{"formula": "Ra2BiO3I", "sg": "R-3", "xc": "r²SCAN+rVV10", "mass density [g cm⁻³]": 6.87, "E_compound − E_competing phases [meV/atom]": 30, "atomisation energy per atom [eV/atom]": 4.43}
{"formula": "Ba2CoWO6", "sg": "Fm-3m", "xc": "HSE06", "theoretical bandgap [eV]": 3.5, "observed": "band gap = 2.46 eV (powder, diffuse reflectance)"}